Simulation summary

Compound & Space group & System & expt. & Theory & Remark & Result \\
\hline
chalcopyrite copper indium selenide & #122 & (110) facet, slab thickness = 6.2 Å & - & PBE & - & surface energy per unit area 0.3 J/m² \\
PdTe2 & Pa-3 & (111) surface, 3.8 Å film & - & PBEsol & - & mean distance to the closest neighbouring atom 2.835 angstrom; film thickness (nucleus to nucleus) 1.824 angstrom; closest atom–atom distance 2.835 angstrom \\
CuSi2N3 & Cmc21 & (110) surface, 14.2 Å film & - & PET-MAD-S 1.6 (machine-learned potential) & - & surface energy per unit area 1.7 J/m² \\
LuAl3 & P63/mmc & (0001) surface, 6.9 Å film & - & r²SCAN & - & surface energy per unit area 1.3 J/m² \\
LaB$_5$C & #99 & nitrogen atom occupying a carbon lattice site (NC), 1/4 substitution & - & LDA & doubtful: it includes the strain energy of another functional's geometry & energy of substitution 0.6 eV \\
CdZn$_2$S$_2$Se & #119 & (100) facet, slab thickness = 7.9 Å & - & HSE06@PBE & - & calculated minimum direct band gap 2.814 eV \\
YNbPd & #107 & (110) facet, slab thickness = 9.1 Å & - & PBEsol & - & E$_{vac}$ − E$_F$ 3.4 eV \\
PaSO & #216 & - & - & PBEsol & - & average DOS within approximately ±0.2 eV of the Fermi level 1.400 states/eV per atom; average v$_F$ 1.445 10⁵ m/s \\
PbFCl-type SrFCl & - & (100) facet, slab thickness = 4.2 Å & - & r2SCAN+D3(BJ)-ATM+SOC & - & CBM depth below vacuum 1.7 eV \\
PdF2 & Pa-3 & - & - & PBE & doubtful: a missing or small moment may come from starting with too little spin, or none & average DOS within approximately ±0.4 eV of the Fermi level 0.687 states/eV per atom \\
InGaSe$_2$ & #160 & 2D form, 1-layer slab & - & PBEsol & doubtful: it includes the strain energy of another functional's geometry & formation enthalpy -0.5 eV atom⁻¹ \\
TiMo & #65 & - & - & r²SCAN & - & average DOS within approximately ±0.2 eV of the Fermi level 1.125 states/eV per atom; average v$_F$ 4.563 10⁵ m/s \\
La$_4$Pb$_3$ & #220 & - & formation enthalpy -489 kJ/mol, or -0.724 eV per atom (give or take 0.022, at 300 K, by direct isoperibol calorimetry) & SCAN & doubtful: it includes the strain energy of another functional's geometry & formation enthalpy -0.9 eV atom⁻¹ \\
Ta$_5$As$_4$ & #87 & (110) facet, slab thickness = 6.9 Å & - & r²SCAN & - & E$_{vac}$ − E$_F$ 3.9 eV \\
PbHg$_2$Sn$_2$S$_5$ & #139 & - & - & PBEsol & - & mean atomic volume 24 Å³/atom \\
MnFe2Co6Si3 & I4/mmm & neutral Co vacancy (next to 4 Fe and 4 Si), 24-atom cell, from the pure elements & - & PBE & - & E$_f$ 0.8 eV \\
InGa2Al2Sb5 & R3m & (11-20) surface, 4.4 Å film & - & PBEsol & - & surface energy per unit area 0.5 J/m² \\
PdNiSi$_2$ & #99 & - & - & PBEsol & - & mean atomic volume 13 Å³/atom \\
Na2SeO4 & Fddd & - & - & r2SCAN+D3(BJ)-ATM & - & calculated bandgap energy 4.4 eV \\
Si$_3$As$_2$P & - & 2D form & - & WC & doubtful: it includes the strain energy of another functional's geometry & ΔE$_{mix}$ vs. isostructural 2D SiP and 2D SiAs 6.191 meV/atom \\
wurtzite HgTe & P63mc & (10-10) surface, 4.0 Å film & bulk HgTe (F-43m): band gap 0.0 eV (300 K) & PBEsol & - & calculated bandgap energy 1.0 eV \\
low cristobalite (silicon(IV) oxide) & - & (001) facet, slab thickness = 5.3 Å & SiO2 (amorphous): ionisation energy 9.4 eV & LDA & - & E$_{vac}$ − E$_{VBM}$ 8.3 eV \\
lithium cesium chromate (CsLiCrO$_4$) & #216 & (110) facet, slab thickness = 14.5 Å & - & r²SCAN & doubtful & calculated bandgap energy 2.5 eV \\
NbWMo & #42 & (010) facet, slab thickness = 9.1 Å & - & PET-OMat-S (machine-learned potential) & - & surface energy per unit area 2.7 J/m² \\